DFT results

| Compound | Space group | Case | Functional | Remark | Result | experiment |
|---|---|---|---|---|---|---|
| SrZn2In | F-43m | - | r2SCAN | - | volume 23.0 Å³/atom | - |
| Zr2Si2TeSe | P4mm | - | SCAN | - | theoretical band gap 0.00 eV | - |
| Ti5Cu3 | P-4m2 | - | PBEsol | - | net magnetic moment 0.10 μB/atom | - |
| In4C2SSe | I-4 | - | PBEsol | - | mean electron effective mass 0.05 m_e | - |
| Ta2HfNbC2 | P-1 | - | PBEsol | - | density 12.87 g/cm³; mean distance to the nearest neighbour 2.170 Å; lattice constant a 5.921 Å; lattice constant b 5.936 Å; lattice constant c 6.219 Å; mean distance from Nb to its 3 nearest neighbours 2.189 Å | - |
| La3YIn4S12 | Pm | - | r2SCAN | - | hole mass (harmonic mean over directions) 0.620 m_e; highest zone-centre vibration of the computed cell 325.7 cm⁻¹ | - |
| Ba2SrCaC4O12 | Pm | - | MACE-MPA-0+D3(BJ) (machine-learned potential) | - | bulk modulus 56 GPa | - |
| Ir2NiPt2 | R-3m | - | r2SCAN | without LO-TO splitting | highest zone-center phonon frequency 246 cm-1 | - |
| ScAl4P3Se3 | Pmm2 | - | MACE-MPA-0 (machine-learned potential) | - | volume 24.1 Å³/atom | - |
| RbK2NaBr4 | P2/m | +3% biaxial strain in the (001) plane | LDA | - | theoretical smallest direct gap 3.629 eV | - |
| NiRhAl2 | R3m | - | PBEsol | - | elastic constant C13 89.11 GPa; elastic constant C33 334.6 GPa; elastic constant C44 66.14 GPa; Poisson's ratio (Hill average) 0.293; longitudinal speed of sound in a polycrystal 6.119 km/s; transverse speed of sound in a polycrystal 3.309 km/s | - |
| Al4TiO8 | C2/m | - | HSEsol | - | theoretical band gap 4.29 eV | - |
| MgTiRhTl | F-43m | - | HSE06 | - | theoretical smallest direct gap 1.517 eV | - |
| TaNi2Cu | Pmmm | - | EAM (force field) | doubtful: it relaxed to a cell whose proportions differ from the given one's by over 8% | bulk modulus 158 GPa | - |
| Ba2HfO4 | Pbam | - | HSE12 | - | theoretical band gap 4.86 eV | - |
| ZrTiAgCu | P4mm | - | r2SCAN | - | lattice constant a 3.263 Å; lattice constant c 6.421 Å; density 7.542 g/cm³; mean distance to the nearest neighbour 2.744 Å; mean distance from Ti to its 14 nearest neighbours 2.993 Å; mean distance from Zr to its 14 nearest neighbours 3.073 Å | - |
| PdSn2 | Fm-3m | uniaxial strain ε = -3% along [001] | HSE06 | - | lowest optical phonon at the zone centre (negative if imaginary) 123.6 cm⁻¹ | - |
| TaGaOCl4 | C2 | - | r2SCAN | doubtful: it includes the strain energy of another functional's geometry | formation energy -1.66 eV/atom | - |
| NiSbTe | Pmn21 | - | PBEsol | - | longitudinal speed of sound in a polycrystal 4.314 km/s; transverse speed of sound in a polycrystal 2.254 km/s; elastic Debye temperature 270.7 K | - |
| Ir3Pd | R-3m | - | HSE03 | - | theoretical band gap 0.00 eV | - |
| SrMgCdAs2O8 | R3 | - | r2SCAN+D3(BJ) | - | mean electron effective mass 0.36 m_e | - |
| CsAg2Cl3 | Immm | - | PBEsol | - | lowest optical phonon at the zone centre (negative if imaginary) 28.85 cm⁻¹; mean electronic relative permittivity 3.859; long-wavelength refractive index (mean over directions) 1.964 | - |
| AuCu | Pmmn | - | PBEsol | - | volume 14.3 Å³/atom | AuCu (P4/mmm): volume = 14.39 Å³/atom (diffraction) |
| Na2AgCl3 | Immm | (001) biaxial strain, ε = +1% | PBEsol+D3(BJ) | without LO-TO splitting | highest zone-center phonon frequency 224 cm-1 | - |
| GeN2 | Pa-3 | with the lattice vectors of SiN2 | PET-OMAD-S (machine-learned potential) | without LO-TO splitting | highest zone-center phonon frequency 1170 cm-1 | - |
| MgPd5P | P4/mmm | - | HSE06 | - | density of states within about 0.2 eV of the Fermi level 0.192 states/eV per atom | - |
| Ga2Al3PN4 | R3m | - | HSE06 | - | density of states within about 0.2 eV of the Fermi level 0.059 states/eV per atom | - |
| CuNbAl2 | P4/mmm | - | LDA | - | formation energy -0.37 eV/atom | - |
| ScCo3Al2 | P4/mmm | - | SevenNet-0 (machine-learned potential) | - | shear modulus (Hill average) 64.67 GPa; Young's modulus (Hill average) 173.3 GPa; elastic constant C11 282.5 GPa; elastic constant C12 160.7 GPa; elastic constant C13 164.0 GPa; elastic constant C33 171.7 GPa | - |
| Ti3MoCuNi | I4/mmm | +2% biaxial strain in the (110) plane | CHGNet 0.3.0 (machine-learned potential) | - | energy relative to the unstrained cell 3.368 meV/atom; mean in-plane stress, positive in tension 1.785 GPa | - |
| KGaSe2 | C2/c | - | TASK | - | hole mass (harmonic mean over directions) 1.525 m_e | - |
| TaPd | P4/nmm | +1.5% biaxial strain in the (001) plane | LDA | - | theoretical band gap 0.00 eV | - |